1. MgSc6S8 (Fm-3m): r2SCAN+rVV10 density ρ 3.29 g/cm3, E_hull (compound itself excluded from the hull) 15 meV per atom, energy of cohesion 5.58 eV atom⁻¹, density of states at the Fermi level 0.30 per eV per atom
2. CuGaSi2As4 (I-42m): HSE06 computed energy gap 0.6 eV
3. chalcopyrite-type LiN2P: r2SCAN, at 300 K with vibrations equilibrium volume at room temperature (r2SCAN + phonons) 9.43 A^3/atom; vs measured: volume 9.31 Å³/atom (diffraction)
4. BBe2CuS4 (I-42m), temperature: 300: HSE06 HSE06 κph(300 K) along the crystallographic c axis from the Peierls–Boltzmann equation 22.08 W/mK
5. LaNiBi (F-43m): HSE06 computed Eg^dir 1.37 eV
6. gallium hafnium selenide (Ga4HfSe6) (R-3m), (0001) surface plane: r2SCAN+D4 valence band maximum below the vacuum level 5.8 eV
7. zinc-blende MgSe (F-43m): HSE06 computed Eg^dir 3.67 eV, computed band gap including spin-orbit coupling 3.53 eV; vs measured: band gap 4.05 eV (zinc blende, 300 K)
8. zinc gallium zirconium nitride (ZnGa2ZrN4) (I-42m): r²SCAN mean atomic volume 12 A^3/atom
9. As4B5P (I-4): r²SCAN mean atomic volume 13 A^3/atom
10. barium silver phosphide (Ba2AgP) (Fm-3m): r2SCAN+rVV10 mean atomic volume 31 A^3/atom
11. CsHf3SnBi4 intermetallic (P6/mmm), spin-orbit: if heavy: the bands' velocities (r2SCAN, with PBEsol's spin-orbit correction) ωp (r2SCAN + SOC correction, if any) 2.89 eV
12. zinc-blende PTl: HSE06+D3 computed energy gap 0.0 eV
13. AsCdP (P4_12_12): HSE06 computed energy gap 2.0 eV
14. copper gold tantalum telluride (CuAu2TaTe4) (P-42c): derived from AMSET without the carriers' screening of phonons (r2SCAN's bands fitted to HSE06's, with spin-orbit coupling), and from the phonons' Boltzmann equation (r2SCAN) n-type zT_max at 600 K with κ_lat extrapolated from 300 K 0.55
15. HgCdGeS4 (I-4): r2SCAN+rVV10 mean atomic volume 23 A^3/atom
16. cubic BAs (F-43m), (110) surface: r²SCAN valence band maximum below the vacuum level 5.3 eV